Calculated properties

compound; symmetry; case; method; remark; result; experiment
Mo2C; Pbcn; (010) surface, 9.1 Å film; revPBE; -; work function 3.6 eV; Mo2C (phase not stated): work function = 4.74 eV
zinc tin antimonide (ZnSnSb2); -; (110)-oriented slab, thickness ≈ 9 Å; HSE06@PBE; -; calculated band gap 0.5 eV; -
MoVS2Te2; P3m1; neutral vanadium vacancy (Vac_V), 24-atom host supercell, chemical potentials taken from the elemental phases; PBE+D3(BJ); -; formation energy 2.9 eV; -
GeSSe; P3m1; -; PBE+D3(BJ); -; density of states within about 0.4 eV of the Fermi level 0.230 states/eV per atom; -
akimotoite (magnesium metasilicate); R-3; -; PBE; -; calculated band gap 6.5 eV; MgSiO3 (enstatite, Pbca): band gap = 8.8 eV (300 K, normal-incidence specular reflectance)
Mg2GeSiO6; R3; neutral O vacancy (site 2 of 2), 40-atom cell, from the pure elements; LDA; doubtful: it includes the strain energy of another functional's geometry; formation energy 6.6 eV; -
Cu2GaAlSe4; I-4; neutral Ga vacancy (V_Ga), 40 atoms per supercell; PBEsol; -; "mean outward shift of the defect site's first shell of neighbours -0.177 Å; largest shift of a host atom 0.178 Å"; -
SnGe(100); Fmmm; thickness t = 11.0 Å; PBE; -; work function 4.1 eV; -
Li2MnCoAs2; P-4m2; -; PET-OMat-S (machine-learned potential); -; bulk modulus 61 GPa; -
HfZrSi2(100); Pmn2_1; thickness t = 5.6 Å; PET-OMAD-S (machine-learned potential); -; surface energy 2.0 J/m2; -
antimony triselenide (Sb2Se3); Pnma; 2D sheet, 3 ML; PBE+D3; -; calculated band gap 0.7 eV; bulk Sb2Se3 (orthorhombic, Pnma): band gap = 1.2 eV
Mn2Co21B6; Fm-3m; neutral Co vacancy (V_Co) (12-fold site), 29 atoms per supercell; PBE; -; "mean outward shift of the defect site's first shell of neighbours -0.009 Å; largest shift of a host atom 0.009 Å"; -
Ge3Si3N8; C2; neutral N vacancy (site 4 of 4), 28-atom cell, from the pure elements; r2SCAN+D3(BJ); doubtful: it includes the strain energy of another functional's geometry; formation energy 3.9 eV; -
Hg2TeSe; P-4m2; -; Stillinger-Weber (force field); -; volume 31 Å³/atom; -
Mg4Al3In; R-3m; -; PBEsol; -; volume 20 Å³/atom; -
InAlPBi(11-20); R3m; thickness t = 6.5 Å; PBEsol; -; ionization energy 4.8 eV; -
SnBiSbTe4; -; neutral Te antisite on the Bi site (Te_Bi) in a sheet, 28 atoms per supercell; PBE; doubtful: the moment doesn't fit the electron count, so bands are partly filled on this k-mesh; "net spin moment of the cell 0.556 μB; largest spin moment on one atom 0.115 μB"; -
MgZnCdO3; Cm; -; PBEsol; -; "hole mass (harmonic mean over directions) 0.623 m_e; energy of mixing from MgZn2O3 and MgCd2O3 in the Cm structure 5.872 meV/atom"; -
HfZr3Ti2N6; Cm; neutral N interstitial, 36-atom cell, from the pure elements; SevenNet-0 (machine-learned potential); -; formation energy 1.7 eV; -
Y2ScAlN4; R-3m; -; PBE; -; "lattice constant a 3.283 Å; lattice constant c 31.77 Å"; -
W2Ta2S3Te4Se; P3m1; -; r2SCAN; -; density of states within about 0.4 eV of the Fermi level 0.474 states/eV per atom; -
FeB-type TiSi; Pnma; -; PBEsol; -; "lattice constant a 6.454 Å; lattice constant b 3.620 Å; lattice constant c 4.963 Å; density 4.350 g/cm³; mean distance to the nearest neighbour 2.467 Å; shortest distance between two atoms 2.390 Å"; a = 6.55, b = 3.64, c = 4.99 Å (published cell of synthetic TiSi, on the paper's own axes), density = 4.21 g/cm³ (X-ray)
Ga2CS(11-20); R3m; thickness t = 5.3 Å; HSE06@PBE; -; calculated band gap 1.3 eV; -
Ag2BiO3; Pc; substitutional Hg on the Ag site (Hg_Ag) (site 1 of 4), 1-in-8 replacement; PBEsol; -; substitution energy -0.2 eV; -
Y2ScAlO6; R-3; -; PBE; -; volume 12 Å³/atom; -
MnFePt(11-20); P3m1; thickness t = 3.9 Å; PBEsol; doubtful; work function 4.6 eV; -
MgCd4HgSe6; Cm; -; r2SCAN; -; "lattice constant a 15.96 Å; lattice constant b 4.332 Å; lattice constant c 10.29 Å; density 5.559 g/cm³; mean distance to the nearest neighbour 2.631 Å; β of the conventional cell 105.4 °"; -
ZrSSe; C2/m; 2D sheet, 2 ML; PBE; -; electron affinity 5.3 eV; -
GeSn2N4; I-42d; -; GLLB-SC; -; mean electron effective mass 0.13 m_e; -
ZrNi2; Fd-3m; Sc substituting for Zr, 25% Sc; PBEsol; -; "lattice constant a 6.854 Å; mean distance from the doped site to its 16 nearest neighbours 2.871 Å; change in volume per atom -0.709 %"; -
Zr2BC; R-3m; Hf substituting for Zr, 1 in 14; PET-OMat-S (machine-learned potential); -; substitution energy -0.1 eV; -
Si4Sn3Ge; Pm-3m; -; r2SCAN; -; volume 21 Å³/atom; -